| Formula | Symmetry | Functional | Cell volume per atom [Å3/atom] | expt. |
|---|---|---|---|---|
| YIn7Se20 | Cm, monoclinic | r2SCAN+rVV10 | 27.9 | - |
| Mg2Rh3In | P-3m1, trigonal | r²SCAN | 15.3 | - |
| In3CrO6 | R-3, rhombohedral | r2SCAN+U+rVV10 | 12.1 | - |
| Nb5Se2 | I4/mmm, tetragonal | vdW-DF3-opt2 | 18.7 | - |
| CaTiN2 | P4/nmm, tetragonal | r²SCAN | 13.4 | CaTiN2 (Pmmn): volume 13.41 Å³/atom (293 K, diffraction) |
| La3Sc5O12 | Ia-3d, cubic | HSE06 | 14.2 | - |
| Ga2VO4 | Imma, orthorhombic | HSE06 | 10.4 | - |
| Zr2Ni7 | C2/m | r²SCAN | 12.6 | volume 12.76 Å³/atom (diffraction) |
| ordered Sc0.25Al0.75N | Cm, monoclinic | r²SCAN | 11.3 | - |
| AuHgZn2As2Br2 | Pmma, orthorhombic | r²SCAN | 27.8 | - |
| Ba2SrIr | Immm | r2SCAN+rVV10 | 45.2 | - |
| Ba2GeN | Pnma, orthorhombic | r²SCAN | 28.1 | - |
| Sr2Au3Sb | Fmmm, orthorhombic | r²SCAN | 26.9 | - |
| Mg4NiO4(OH)2 | P-3, trigonal | r2SCAN+U+rVV10 | 8.7 | - |
| bismuth(III) oxyiodide | P4/nmm, tetragonal | HSE06 | 26.7 | volume 24.34 Å³/atom (295 K, diffraction) |
| cubic pyrochlore yttrium digermanate | - | r²SCAN | 11.1 | Y2Ge2O7 (P43212): volume 13.01 Å³/atom (295 K, diffraction) |